{"formula": "Ag₅CuSn₂", "sg": "No. 25", "xc": "PBEsol", "remark": "without LO-TO splitting", "top optical phonon [cm-1]": 167}
{"formula": "ZrPtSi", "sg": "No. 216", "case": "with the lattice vectors of TiPtSi", "xc": "PBE", "remark": "without LO-TO splitting", "top optical phonon [cm-1]": 315}
{"formula": "D022 VAl3", "sg": "I4/mmm", "case": "+3.6% biaxial strain in the (001) plane, other dimensions held", "xc": "PBEsol", "remark": "without LO-TO splitting", "top optical phonon [cm-1]": 336}
{"formula": "CaH₂", "sg": "No. 225", "case": "4.5 GPa", "xc": "PBEsol", "remark": "without LO-TO splitting", "top optical phonon [cm-1]": 1013}
{"formula": "S", "sg": "No. 154", "xc": "r²SCAN+D3(BJ)", "remark": "without LO-TO splitting", "top optical phonon [cm-1]": 509, "expt.": "S (orthorhombic S8, Fddd): highest zone-centre phonon = 470 cm⁻¹ (powder, Raman)"}
{"formula": "CdSnHg2Se4", "sg": "Pmmm", "xc": "PET-MAD-S 1.6 (machine-learned potential)", "remark": "without LO-TO splitting", "top optical phonon [cm-1]": 150}
{"formula": "antifluorite Mg₂Pb", "case": "uniaxial strain ε = -3% along [001]", "xc": "PET-OMat-S (machine-learned potential)", "remark": "without LO-TO splitting", "top optical phonon [cm-1]": 210}
{"formula": "ordered Ge₀.₃₇₅Si₀.₆₂₅", "sg": "No. 156", "xc": "PBEsol", "remark": "without LO-TO splitting", "top optical phonon [cm-1]": 482}
{"formula": "α-Pt₂Si", "case": "biaxially strained by +3.6% in the (110) plane, cell otherwise fixed", "xc": "MACE-MPA-0 (machine-learned potential)", "remark": "doubtful; without LO-TO splitting", "top optical phonon [cm-1]": 261}
{"formula": "α-AlF3", "sg": "R-3c", "case": "+3% biaxial strain in the (0001) plane", "xc": "PBEsol", "remark": "without LO-TO splitting", "top optical phonon [cm-1]": 701}
{"formula": "B2 RbI", "xc": "PBE", "remark": "without LO-TO splitting", "top optical phonon [cm-1]": 55, "expt.": "RbI (Fm-3m): highest zone-centre phonon = 76 cm⁻¹ (film, far-infrared transmission)"}
{"formula": "B₂S₃", "sg": "No. 167", "xc": "r²SCAN+rVV10", "remark": "without LO-TO splitting", "top optical phonon [cm-1]": 875}